compound  space group  system  theory  calculated band-gap energy [eV]  experiment
tetragonal ordered Ge₀.₅Si₀.₅O₂  I4₁md, no. 109  (110) facet, 6.5-Å-thick slab  HSE06@PBE  4.84  -
orthorhombic TiIrO₄  Cmmm, no. 65  (100) facet, 6.4-Å-thick slab  rev-vdW-DF2+U  0.00  -
cubic K₂S (dipotassium monosulfide)  Fm3̄m, no. 225  -  DFT-r2SCAN  2.76  -
hexagonal SnSSe  P6₃mc, no. 186  sheet, 2 ML  HSE06@PBE  1.43  SnSSe (alloy, P-3m1): band gap 1.59 eV (nanostructure, diffuse reflectance)